First-principles data

[r2SCAN+D3(BJ)-ATM] CaZrSiGeO7 (space group P1) (remark: doubtful: it includes the strain energy of another functional's geometry): excess enthalpy over a mechanical mixture of C2 CaZrSi2O7 and C2 CaZrGe2O7 = 2.324 meV per atom
[GGA-PBEsol] GeSi7 (space group Cm), -2.4% biaxial strain in the (001) plane (remark: without LO-TO splitting): highest phonon wavenumber at q = 0 (without LO–TO splitting) = 522 1/cm
[WC] ZnSiAsP (space group #24): computed energy gap = 1.06 eV
[HSE] intermetallic AgAl4 (space group #166), on the lattice of CoAl4: density of states within about 0.2 eV of the Fermi energy = 0.277 states/eV per atom
[HSE] B6P2AsSb3 (space group #156), -1.6% biaxial strain in the (10-10) plane: computed energy gap = 0.38 eV
[BEEF-vdW] intermetallic LiPd2Sn (space group #225): volume per atom = 16.4 Å3/atom [measured: volume = 15.36 Å³/atom (diffraction)]
[r²SCAN] intermetallic CaMgGa2Al (space group #119): ΔE_f = -0.42 eV atom⁻¹
[HSE] BeZn4S2Se3 (space group R3m) (remark: without LO-TO splitting): highest phonon wavenumber at q = 0 (without LO–TO splitting) = 554 1/cm